Task: estimate the r²SCAN+D3(BJ) result for Hg2SO4 (space group P2/c, monoclinic).
Answer: lattice constant a 6.336 Å, lattice constant b 4.390 Å, lattice constant c 8.366 Å, density 7.103 g/cm³, mean distance to the nearest neighbour 1.688 Å and β of the conventional cell 92.41 °
When it is measured, a = 6.277, b = 4.429, c = 8.36 Å (single crystal, 295 K, single-crystal X-ray diffraction, on the paper's own axes).

Task: estimate the rev-vdW-DF2 result for a 2D sheet of SnGeSeTe.
Answer: lattice constant a 4.216 Å, lattice constant b 4.564 Å, mean distance to the nearest neighbour 2.728 Å, height between the outermost atoms 8.689 Å, shortest distance from Sn to its first shell of neighbours 2.733 Å and longest distance from Sn to its first shell of neighbours 3.232 Å

Q: What does r²SCAN give for PbSi3CGe3 (space group R3m, rhombohedral)?
A: The lattice constant a is 7.621 Å, the lattice constant c is 9.570 Å, the density is 5.395 g/cm³, the mean distance to the nearest neighbour is 2.200 Å, the shortest distance from Si to its first shell of neighbours is 2.013 Å and the longest distance from Si to its first shell of neighbours is 2.013 Å.

Task: estimate the GGA-PBEsol result for Sc5InN6 (space group C2/m, monoclinic).
Answer: lattice constant a 16.48 Å, lattice constant b 3.188 Å, lattice constant c 5.508 Å, density 5.151 g/cm³, mean distance to the nearest neighbour 2.217 Å and β of the conventional cell 109.3 °

Task: estimate the GGA-PBE result for SnPbSi6 (space group R3m).
Answer: lattice constant a 8.219 Å, lattice constant c 9.954 Å, density 4.230 g/cm³, mean distance to the nearest neighbour 2.465 Å, shortest distance from Pb to its first shell of neighbours 2.624 Å and longest distance from Pb to its first shell of neighbours 2.762 Å

Task: estimate the GGA-PBEsol result for CaCeFe2O6 (space group R32, rhombohedral) (external pressure of 2 GPa).
Answer: lattice constant a 5.359 Å, lattice constant c 12.69 Å, density 6.124 g/cm³, mean distance to the nearest neighbour 1.987 Å, shortest distance from O to its first shell of neighbours 1.901 Å and longest distance from O to its first shell of neighbours 1.926 Å

Q: What does GGA-PBEsol give for Cr3MnTe4 (space group P2/m) (remark: doubtful)?
A: The lattice constant a is 5.929 Å.

Q: What does GGA-PBEsol give for Sr2ScNbO6 (space group Amm2) (+1.5% biaxial strain in the (010) plane)?
A: The lattice constant a is 8.185 Å, the lattice constant b is 5.666 Å, the lattice constant c is 5.834 Å, the density is 5.022 g/cm³, the mean distance to the nearest neighbour is 2.095 Å and the shortest distance from O to its first shell of neighbours is 1.902 Å.

Task: estimate the GGA-PBE result for InGa2AlO6 (space group R3, rhombohedral) (ε_biax = +1% in the (0001) plane).
Answer: lattice constant a 5.194 Å, lattice constant c 13.56 Å, density 5.932 g/cm³, mean distance to the nearest neighbour 1.964 Å, shortest distance from Ga to its first shell of neighbours 1.959 Å and longest distance from Ga to its first shell of neighbours 2.143 Å

Task: estimate the GGA-PBEsol result for Hf3Nb2Cr3N8 (space group Pm, monoclinic) (ε_biax = +1.5% in the (100) plane).
Answer: lattice constant a 5.383 Å, lattice constant b 3.138 Å, lattice constant c 9.949 Å, density 9.948 g/cm³, mean distance to the nearest neighbour 2.117 Å and shortest distance from Cr to its first shell of neighbours 2.051 Å

Task: estimate the PBE+U result for Li2CoV3O10 (space group Pm, monoclinic).
Answer: lattice constant a 4.958 Å, lattice constant b 3.535 Å, lattice constant c 11.70 Å and β of the conventional cell 93.50 °

Task: estimate the r²SCAN result for BaHfTi2O7 (space group Imma, orthorhombic) (external pressure of 8 GPa).
Answer: lattice constant a 6.812 Å, lattice constant b 7.301 Å, lattice constant c 10.46 Å, density 6.688 g/cm³, mean distance to the nearest neighbour 1.993 Å and shortest distance from Ti to its first shell of neighbours 1.815 Å

Q: What does PBE+U give for Ba4RuCrO8 (space group P4/mmm)?
A: The lattice constant a is 4.013 Å and the lattice constant c is 13.46 Å.

Task: estimate the GGA-PBE result for K9Fe2Sn2 (space group Cmcm, orthorhombic).
Answer: lattice constant a 6.226 Å, lattice constant b 10.78 Å and lattice constant c 34.41 Å

Q: What does PBE+U give for Ba3VO4F (space group I4/mcm, tetragonal)?
A: The lattice constant a is 7.263 Å and the lattice constant c is 12.17 Å.

Q: What does r²SCAN give for Ir2AgCuAl12 (space group P3m1, trigonal) (external pressure of 20 GPa)?
A: The lattice constant a is 4.164 Å, the lattice constant c is 14.76 Å, the density is 6.592 g/cm³, the mean distance to the nearest neighbour is 2.421 Å, the shortest distance from Ir to its first shell of neighbours is 2.395 Å and the longest distance from Ir to its first shell of neighbours is 2.800 Å.

Task: estimate the GGA-PBE result for In2B5AlN8 (space group P3m1, trigonal) (ε_biax = +2% in the (0001) plane).
Answer: lattice constant a 2.919 Å, lattice constant c 19.51 Å, density 4.876 g/cm³, mean distance to the nearest neighbour 1.650 Å, shortest distance from N to its first shell of neighbours 1.480 Å and longest distance from N to its first shell of neighbours 1.823 Å

Task: estimate the r²SCAN result for Nb3WO8 (space group P2/m, monoclinic) (ε_biax = -2% in the (001) plane).
Answer: lattice constant a 4.860 Å, lattice constant b 2.773 Å, lattice constant c 10.14 Å, density 7.175 g/cm³, mean distance to the nearest neighbour 1.990 Å and shortest distance from Nb to its first shell of neighbours 1.995 Å

Q: What does r²SCAN+D3(BJ) give for Mo4S7Se (space group Cm, monoclinic) (uniaxial [010] strain of +0.5%)?
A: The lattice constant a is 25.44 Å, the lattice constant b is 3.201 Å, the lattice constant c is 5.507 Å, the density is 5.212 g/cm³, the mean distance to the nearest neighbour is 2.409 Å and the shortest distance from S to its first shell of neighbours is 2.390 Å.

Task: estimate the DFT-LDA result for Zn3S2Te (space group P3m1).
Answer: lattice constant a 3.918 Å, lattice constant c 9.621 Å, density 5.034 g/cm³, mean distance to the nearest neighbour 2.341 Å, shortest distance from Te to its first shell of neighbours 2.513 Å and longest distance from Te to its first shell of neighbours 2.592 Å

Q: What does GGA-PBE give for rock salt LaS (space group Fm-3m, cubic) (external pressure of 2 GPa)?
A: The lattice constant a is 5.836 Å, the density is 5.713 g/cm³, the mean distance to the nearest neighbour is 2.918 Å, the shortest distance from S to its first shell of neighbours is 2.918 Å, the longest distance from S to its first shell of neighbours is 2.918 Å and the change in volume is -2.314 %.
In experiments on LaS (cubic, Fm-3m) at ambient pressure, the density is 5.61 g/cm³ (298 K). In experiments on LaS (rock-salt, Fm-3m) at ambient pressure, a = 5.84 Å.

Q: What does GGA-PBEsol give for 3C-SiC (ε_biax = -1% in the (111) plane)?
A: The lattice constant a is 4.333 Å, the density is 3.273 g/cm³, the mean distance to the nearest neighbour is 1.873 Å, the shortest distance from C to its first shell of neighbours is 1.873 Å, the longest distance from C to its first shell of neighbours is 1.885 Å and the strain normal to the (111) plane is 0.219 %.
When unstrained SiC (fcc, F-43m) is measured, a = 4.35 Å. When unstrained SiC (β (3C), F-43m) is measured, the density is 3.21 g/cm³ (293 K).

Task: estimate the GGA-PBEsol result for CoPt3Ni2Cu6 (space group Pmm2, orthorhombic).
Answer: lattice constant a 2.625 Å, lattice constant b 12.71 Å, lattice constant c 4.384 Å, density 12.97 g/cm³, mean distance to the nearest neighbour 2.539 Å and shortest distance from Ni to its first shell of neighbours 2.545 Å

Q: What does PBE+D3(BJ) give for Hf2ZrSe4Te2 (space group C2/m, monoclinic) (ε_biax = +1.2% in the (100) plane)?
A: The lattice constant a is 14.28 Å, the lattice constant b is 3.815 Å, the lattice constant c is 9.119 Å, the density is 7.109 g/cm³, the mean distance to the nearest neighbour is 2.711 Å and the shortest distance from Hf to its first shell of neighbours is 2.655 Å.

Q: What does GGA-PBEsol give for Na2ScBiSb (space group P4/nmm, tetragonal) (ε_biax = +0.8% in the (001) plane)?
A: The lattice constant a is 4.265 Å, the lattice constant c is 16.86 Å, the density is 4.566 g/cm³, the mean distance to the nearest neighbour is 3.058 Å, the shortest distance from Bi to its first shell of neighbours is 3.026 Å and the longest distance from Bi to its first shell of neighbours is 3.487 Å.

Task: estimate the GGA-PBEsol result for Si5Ge3Sn2 (space group R3m) (at 0.5 GPa).
Answer: lattice constant a 3.985 Å, lattice constant c 50.21 Å, density 4.298 g/cm³, mean distance to the nearest neighbour 2.431 Å, shortest distance from Ge to its first shell of neighbours 2.391 Å and longest distance from Ge to its first shell of neighbours 2.627 Å

Q: What does GGA-PBE give for NiAuIn (space group P63/mmc, hexagonal)?
A: The lattice constant a is 4.607 Å, the lattice constant c is 5.643 Å, the density is 11.86 g/cm³ and the mean distance to the nearest neighbour is 2.714 Å.

Q: What does PBE+U give for Ba4VMo2O12 (space group C2/m, monoclinic)?
A: The lattice constant a is 9.965 Å, the lattice constant b is 5.766 Å, the lattice constant c is 9.909 Å and the β of the conventional cell is 109.1 °.

Task: estimate the GGA-PBEsol result for YSc6InN8 (space group C2/m).
Answer: lattice constant a 10.18 Å, lattice constant b 4.562 Å, lattice constant c 9.067 Å, density 5.155 g/cm³, mean distance to the nearest neighbour 2.231 Å and β of the conventional cell 116.5 °

Task: estimate the GGA-PBE result for FeSn2 (space group Fmmm, orthorhombic).
Answer: lattice constant a 5.331 Å, lattice constant b 9.270 Å, lattice constant c 9.290 Å, density 8.487 g/cm³, mean distance to the nearest neighbour 2.753 Å and shortest distance from Sn to its first shell of neighbours 2.795 Å

Q: What does GGA-PBE give for La4N2O3 (space group P-6m2, hexagonal)?
A: The lattice constant a is 7.323 Å, the lattice constant c is 3.565 Å, the density is 6.335 g/cm³, the mean distance to the nearest neighbour is 2.451 Å, the shortest distance from N to its first shell of neighbours is 2.707 Å and the longest distance from N to its first shell of neighbours is 2.825 Å.

Q: What does DFT-LDA give for Fe (space group Im-3m, cubic)?
A: The lattice constant a is 2.751 Å, the density is 8.905 g/cm³ and the mean distance to the nearest neighbour is 2.383 Å.
As measured, it has a = 2.867 Å (α (bcc), 298 K, ferromagnetic, slight tetragonality neglected) and a density of 7.87 g/cm³ (α).